First-principles data

Compound	Symmetry	Case	observed	Method	Result
mercury cadmium sulfide HgCdS2	P6_3mc	(10-10) facet, slab thickness = 7.2 Å	-	PET-OMat-S+D3(BJ) (machine-learned potential)	surface energy 0.46 J/m²
claudetite (As2O3)	-	-	volume = 15.41 Å³/atom (diffraction)	PBE+D3(BJ)	V/N 15.7 Å3/atom